- ScBi2FeO6 in No. 146, +2.4% uniaxial strain along [0001], other dimensions held: PBEsol maximum local spin moment 3.940 μB, total energy per atom referenced to zero strain 2.618 meV/atom, tension-positive uniaxial stress 3.070 GPa
- tungsten mononitride in No. 186: PBEsol volume per atom 11.5 Å3/atom [experiment: WN (P-6m2): volume 10.23 Å³/atom (diffraction)]
- lithium indium ditelluride in No. 160: PBE volume per atom 33.8 Å3/atom
- Sn3GeSe4, two-dimensional crystal: MACE-MPA-0 (machine-learned potential) formation energy from the elements -0.19 eV/atom
- YIn2AlO6 in No. 146: AM05 directionally averaged hole effective mass (harmonic mean) 1.977 m_e
- Ho2Fe4Si5 in No. 72: PBE lattice parameter a 7.609 Å, unit cell dimension b 16.25 Å, lattice constant c 5.093 Å
- Ca3Ag3P2As in No. 174, -3% uniaxial strain along [1-100]: PBEsol volume per atom 19.3 Å3/atom
- TaVSi4 in No. 21: PET-OMat-S (machine-learned potential) volume per atom 13.8 Å3/atom